- rock-salt zirconium mononitride in Fm$\bar{3}$m, #225: DFT-LDA volume 11.5 Å³ per atom [lab value: volume 11.99 Å³/atom (diffraction)]
- NbTaCN in P3m1, #156, at 5 GPa: GGA-PBEsol volume 10.5 Å³ per atom
- PdCo$_3$Fe$_4$ in Im$\bar{3}$m, #229, ε_[111] = +1.5%, uniaxial: SevenNet-l3i5 (machine-learned potential) volume 12.5 Å³ per atom
- ordered NiSi$_{0.25}$Ge$_{0.75}$ in Pm, #6, biaxially strained by -2.4% in the (100) plane: GGA-PBEsol volume 12.5 Å³ per atom
- NaEuZn2 in P4/mmm, at 2 GPa: PET-OMat-S (machine-learned potential) volume 23.2 Å³ per atom
- MgLa$_4$OS$_6$ in P6$_3$mc, #186, ε_[0001] = +1%, uniaxial: GGA-PBE volume 22.6 Å³ per atom
- fluorite cerium dioxide, biaxially strained by +0.5% in the (001) plane: PBE+D3 volume 13.5 Å³ per atom [lab value: unstrained CeO2 (Fm-3m): volume 13.20 Å³/atom (diffraction)]
- distrontium cuprate in Immm, #71, biaxially strained by +0.5% in the (001) plane: GGA-PBEsol volume 14.4 Å³ per atom [lab value: unstrained Sr2CuO3 (Immm): volume 14.54 Å³/atom (diffraction)]